Simulation summary

We ran revPBE+D3 on monoclinic chromium(III) chloride (remark: D3 may have made this false) and found that its unit cell dimension a is 5.923 Å, its unit-cell parameter b is 10.215 Å, its cell length c is 5.997 Å and its β angle is 108.78 deg. Experimentally, CrCl3 (C2/m) has a = 5.958, b = 10.333, c = 6.11 Å (powder X-ray diffraction with Si standard, on the paper's own axes).

We ran r²SCAN+rVV10 on L12 AuCu3 (Pm-3m, No. 221) and found that its unit cell dimension a is 3.717 Å. Measurements on it find a = 3.75 Å (L1_2).

When BiCdClO2 (P21/m, No. 11) is calculated with SCAN, the unit cell dimension a is 6.097 Å, the unit-cell parameter b is 4.154 Å, the cell length c is 7.585 Å and the β angle is 100.83 deg. Measurements on BiCdClO2 (P21/m) find a = 7.588, b = 4.14, c = 6.059 Å (293 K, powder X-ray diffraction, on the paper's own axes).

When Sr3Ga3TaSi2O14 (P321) is calculated with PBEsol, the unit cell dimension a is 8.282 Å and the cell length c is 5.068 Å. Experiment gives it a = 8.293, c = 5.077 Å (single crystal, single-crystal X-ray diffraction).